First-principles data

Within DFT-PBEsol, Sn3GeSi2 (C2221) (remark: doubtful: it relaxed to a cell whose proportions differ from the given one's by over 8%) is found to have an atomic volume of 27.4 Å^3/atom. CuIn5 (P4/mmm) was studied in DFT-HSE06, where its atomic volume equals 23.6 Å^3/atom. BeMnO2 (I-42d) was studied in PET-OMat-S (machine-learned potential) (remark: not the ground state), where its atomic volume equals 9.9 Å^3/atom. Within DFT-PBEsol, SrPdFeBi2 (F222) is found to have an atomic volume of 24.9 Å^3/atom. Measurements on C3H9In (P42/n) at ambient pressure find a volume of 10.27 Å³/atom (100 K, diffraction). Within r2SCAN+D3(BJ), C3H9In (P42/n) (at 4.5 GPa) is found to have an atomic volume of 7.8 Å^3/atom. Within r2SCAN+D3(BJ)+SOC, FrKNaSb (P-3m1) is found to have an atomic volume of 41.9 Å^3/atom. Within DFT-r2SCAN, LiAgIn2Se4 (Fmm2) is found to have an atomic volume of 27.0 Å^3/atom. TaWIr3Co3 (Amm2) was studied in PET-OMat-S (machine-learned potential), where its atomic volume equals 13.6 Å^3/atom. TaNbPt8 (Cmmm) was studied in DFT-PBEsol, where its atomic volume equals 15.4 Å^3/atom. Within DFT-r2SCAN, Si5S6 (C2/m) (+1.6% [100] uniaxial strain) is found to have an atomic volume of 18.5 Å^3/atom. Hf3GeN (Cmcm) (-1.6% biaxial strain in the (100) plane) was studied in DFT-r2SCAN, where its atomic volume equals 15.8 Å^3/atom. Within SG4, Sc5Cu4Al (P4/mmm) (+3% [100] uniaxial strain) is found to have an atomic volume of 17.3 Å^3/atom. MgInVCl6 (P312) was studied in DFT-PBEsol, where its atomic volume equals 25.6 Å^3/atom. Within DFT-r2SCAN, Al3Sb2As (Cmcm) is found to have an atomic volume of 21.6 Å^3/atom. SrCa3Cu4 (P3m1) (+2% uniaxial strain along [1-100]) was studied in DFT-PBEsol, where its atomic volume equals 26.9 Å^3/atom. W4N3 (Cmmm) was studied in DFT-PBEsol, where its atomic volume equals 10.9 Å^3/atom. Sr10N4SeS3 (P1) (-1% biaxial strain in the (010) plane) was studied in HSE03, where its atomic volume equals 25.1 Å^3/atom. Within DFT-r2SCAN, Ba2RuFeO6 (Fm-3m) (-0.75% [111] uniaxial strain) is found to have an atomic volume of 12.9 Å^3/atom. HfFeH (Pmma) was studied in rVV10, where its atomic volume equals 11.5 Å^3/atom. Within BLYP, SrLaBiZrO6 (R3) is found to have an atomic volume of 17.1 Å^3/atom. Within DFT-r2SCAN, RhNi2Pt2 (C2/m) is found to have an atomic volume of 13.4 Å^3/atom. Within SevenNet-l3i5 (machine-learned potential), TaFeRh6 (P4/mmm) is found to have an atomic volume of 14.4 Å^3/atom. Zn8SeS3Te4 (C2) was studied in PET-OMat-S (machine-learned potential), where its atomic volume equals 25.0 Å^3/atom. In the lab, C14H4S12 (P-1) shows a volume of 15.67 Å³/atom (292 K, diffraction). C14H4S12 (P-1) was studied in r2SCAN+D3(BJ), where its atomic volume equals 15.1 Å^3/atom.